Simulation summary

At the derived from a Pourbaix diagram (r2SCAN, with tabulated energies of ions and oxides) level, Ni2SbTe in P-6m2, hexagonal shows a maximum Pourbaix decomposition energy per Ni atom at pH 14 from −0.2 to 0.2 V of 0.20 eV.